First-principles data

Sr2LuTaO6 in P21/c by PBE -> calculated band gap 3.79 eV
Na5LiSi2O7 in P1, No. 1 by HSE06 -> calculated band gap 5.04 eV
Sr2NbO3N in Cmcm, No. 63 by HSE06 -> calculated band gap 1.51 eV
Li2ZnO2 in I41/acd by HSE06 -> calculated band gap 3.44 eV
MnFeCrTcO6 in R3, No. 146 by r2SCAN+U -> calculated band gap 1.37 eV
BiTe in Fm-3m, No. 225 by r2SCAN+rVV10 -> calculated band gap 0.00 eV
KPO3 in R3m, No. 160 by DD-r2SCANH -> calculated band gap 9.67 eV
BaHgO2 in R-3m, No. 166 by HSE06 -> calculated band gap 3.99 eV
SnNbO3 in P-1, No. 2 by r2SCAN+rVV10 -> calculated band gap 0.39 eV
MgTiO2 in R3m, No. 160 by r2SCANh -> calculated band gap 1.61 eV
La2MgCo6 in I41/amd by PBE -> calculated band gap 0.00 eV
SrBiO2Br in Cmcm, No. 63 by DD-r2SCANH with spin-orbit coupling -> calculated band gap 5.03 eV
CsNbF3 in Pm-3m, No. 221 by HSE06 -> calculated band gap 2.65 eV
RbLaSe2 in R-3m, No. 166 by G0W0 with spin-orbit coupling -> calculated band gap 3.48 eV
RbCuHfS3 in Cmcm, No. 63 by HSE06 -> calculated band gap 1.66 eV [measured: band gap = 1.7 eV (powder, diffuse reflectance)]
LiMgF3 in R3c, No. 161 by PBE0 -> calculated band gap 10.79 eV